First-principles data

We ran LDA on lithium chloride (LiCl) (I4/mmm, tetragonal) and found that its formation energy from the elements is -1.96 eV per atom. Measurements on LiCl (phase not stated) find a formation enthalpy of -409 kJ/mol (standard enthalpy). When HfZr2CN2 (P3m1) is calculated with PET-OMAD-S (machine-learned potential) (remark: without LO-TO splitting), the highest optical phonon frequency at Γ is 602 cm^-1. We ran revPBE on NiTi2S2Se2 (C2/m) (remark: doubtful: it includes the strain energy of another functional's geometry) and found that its formation energy from the elements is -0.97 eV per atom. When ordered CuSn$_{0.5}$Si$_{0.25}$Ge$_{0.25}$O$_3$ (R3, rhombohedral) is calculated with PBE, the net spin moment is 0.20 μB per atom. When RuAsP (Pmn2$_1$, orthorhombic) is calculated with PBEsol, the formation energy from the elements is -0.55 eV per atom. We ran PBEsol on B2 lithium auride and found that its a-axis lattice constant is 3.056 angstrom, its ρ$_{calc}$ is 11.86 g/cm³, its nearest-neighbor distance averaged over all atoms is 2.647 angstrom, its shortest center-to-vertex distance in the Au coordination polyhedron is 2.647 angstrom and its longest Au bond length in the first coordination shell is 2.647 angstrom. We ran PBE on InGaSb2 (P3m1) (at 0.5 GPa) and found that its volume change is -1.223 %. When Zr3TiN2 (Pm) is calculated with PBEsol, the atomic volume is 14.8 Å3/atom. We ran GW (G₀W₀@PBEsol) on wurtzite beryllium telluride (under biaxial strain of -0.75% in the (0001) plane) and found that its theoretical direct gap E$_g$,dir is 3.778 eV. Measurements on unstrained BeTe (zinc blende, F-43m) find a smallest direct gap of 4.1 eV (300 K, optical reflection). We ran MACE-MPA-0 (machine-learned potential) on TiFeLa$_2$O$_6$ (Fm$\bar{3}$m, cubic) and found that its atomic volume is 12.5 Å3/atom. We ran MACE-MPA-0 (machine-learned potential) on NiPt (R-3m) (+2.4% uniaxial strain along [0001]) and found that its strain energy per atom is 6.253 meV per atom and its σ (uniaxial, tension positive) is 6.002 GPa. We ran PBE on Ba2LaCu2InO7 (Pmm2) and found that its atomic volume is 15.4 Å3/atom. When MoCo$_3$Cu$_2$O$_8$ (R$\bar{3}$m, rhombohedral) is calculated with r²SCAN, the net spin moment is 0.78 μB per atom. When NbS2 (R-3m) is calculated with rev-vdW-DF2, the basal-plane ρλ is 9.773 10⁻¹⁶ Ω m² and the ρ × λ parallel to the c axis is 60.72 10⁻¹⁶ Ω m². When BP (R3m) is calculated with r²SCAN+rVV10, the atomic volume is 16.5 Å3/atom. As measured, BP (F-43m) has a volume of 11.68 Å³/atom (diffraction). We ran AM05 on Cu$_3$YBa$_2$O$_8$ (P4/mmm, tetragonal) (under biaxial strain of +0.75% in the (100) plane) and found that its DOS within ~0.4 eV of E$_F$ is 0.576 states/eV per atom.